Compound	Symmetry	Case	experiment	Theory	Remark	Result
(001) RaMo3O10 surface	No. 14	-	-	r2SCAN	perhaps lowered by a distortion	specific surface energy 0.33 J/m^2
NaTi2O4	Pnma	-	-	r2SCAN	the magnetic order is undecided	maximum local magnetic moment 0.35 μ_B; Js 0.16 T; absolute value of the spin polarization at EF 100 %; energy of the lowest non-ferromagnetic order relative to the ferromagnetic state 3 meV per magnetic atom
Ag2HgSnTeSe3	Cm	-	-	r2SCAN	-	r2SCAN electron-phonon coupling constant λ at a doping of 0.1 holes per atom 0.28; ω_log (r2SCAN, 0.1 holes/atom) 5.9 meV; anisotropic Tc at a doping of 0.1 holes per atom (r2SCAN) 0.0 K; SC transition temperature (r2SCAN, hole-doped, 0.1 h⁺/atom) 0.0 K
GdAlO3 perovskite	Pnma	-	-	Boltzmann equation in r2SCAN	without scattering by spins	lattice thermal conductivity anisotropy ratio κ_max/κ_min at 300 K (BTE, r2SCAN) 1.28; lattice thermal conductivity along the least conductive direction at 300 K (BTE, r2SCAN) 8.64 W m⁻¹ K⁻¹; r2SCAN direction-averaged lattice thermal conductivity κL at 300 K 9.9 W m⁻¹ K⁻¹
sodium yttrium oxide	No. 15	-	-	r2SCAN	-	E_f -3.07 eV per atom
ZnZrN2	No. 33	-	-	r2SCAN	-	ρ_calc 5.66 g/cm^3; decomposition energy (negative if stable) 59 meV/atom; energy of cohesion 5.25 eV per atom
ThScSn	No. 139	-	-	r2SCAN	-	E_f -0.60 eV per atom
Ca2NiTeO6	No. 14	temperature: 300	-	PBEsol	without scattering by spins	κL in the highest-conductivity direction (BTE, PBEsol, 300 K) 5.05 W m⁻¹ K⁻¹; κl,avg (300 K, isotopically pure, BTE, PBEsol) 4.65 W m⁻¹ K⁻¹; PBEsol lattice thermal conductivity κa at T = 300 K from the Peierls–Boltzmann equation 4.66 W m⁻¹ K⁻¹; b-axis lattice thermal conductivity κ_lat at 300 K (PBEsol, phonon BTE) 4.42 W m⁻¹ K⁻¹; c-axis lattice thermal conductivity at 300 K (BTE, PBEsol) 4.46 W m⁻¹ K⁻¹
wurtzite AlN	P63mc	-	volume = 10.43 Å³/atom (diffraction)	r2SCAN	-	cell volume per atom 10.4 A^3/atom
Cd4ZnSe5	R3m	-	-	HSE06+D3	-	cell volume per atom 26.6 A^3/atom
CuZn2AlTe4	No. 121	-	-	r2SCAN	-	ρ_calc 5.43 g/cm^3; decomposition energy (negative if stable) 0 meV/atom; energy of cohesion 2.93 eV per atom
BaSm2CoO5	No. 44	-	-	HSE06	4f levels left out	calculated electronic band gap 3.18 eV
magnesium orthogermanate	No. 12	-	-	r2SCAN	-	magnetization M 0.00 μB per atom
CrP2O7	No. 4	start: HSE06	-	spin-polarised G0W0 from HSE06 (with r2SCAN+U's spin-orbit coupling added)	-	Eg (HSE06+G0W0+SOC) 2.87 eV; exchange splitting of the conduction band minimum from G0W0 on top of HSE06 including spin-orbit coupling 1.52 eV; offset of the lowest unoccupied d level above the conduction band edge from HSE06-based G₀W₀ including spin-orbit coupling 0.00 eV
lithium aluminum selenide	No. 122	-	LiAlSe2 (Pna21): band gap = 3.6 eV (powder, optical band gap)	HSE06	-	calculated electronic band gap 3.97 eV
La4Ga6O15	No. 46	-	-	r2SCAN	without LO-TO splitting	highest optical phonon frequency at Γ 756 cm⁻¹
Ca3Al3N5	No. 2	-	-	r2SCAN	-	calculated electronic band gap 3.18 eV
Mg2ZnSeS2	Cmc21	-	-	derived from AMSET without the carriers' screening of phonons (r2SCAN's bands fitted to HSE06's, with spin-orbit coupling), and from the phonons' Boltzmann equation (r2SCAN+rVV10)	-	n-type zT_max at 900 K with κ_lat extrapolated from 300 K 0.097
η-Hf3N2	No. 166	-	-	r2SCAN	-	cell volume per atom 13.8 A^3/atom
In6TeO12	R-3	-	-	phonons at Γ and the response to a field (r2SCAN)	-	static dielectric constant εs (AMSET input) 14.7; effective polar-mode energy Epo 56 meV
Sc3SiSe2	C2/c	-	-	r2SCAN	-	phonon-limited resistivity at 300 K along the most conductive direction (r2SCAN, with any spin-orbit correction) 18.65 uOhm cm
(111) L21 Ni2VAl surface	-	ISPIN = 1	-	r2SCAN	-	specific surface energy 2.31 J/m^2
KNd(CO3)2	No. 7	-	-	r2SCAN+rVV10	-	dn_avg/dP 6.89 10⁻³ per GPa; largest longitudinal-mode acousto-optic figure of merit 2.70 10⁻¹⁵ s³/kg; max. Brillouin FOM (n⁷p²/ρv) 126.2 10⁻⁹ m² s/kg
hafnium(IV) nitride	No. 62	-	-	r2SCAN	-	E_f -1.80 eV per atom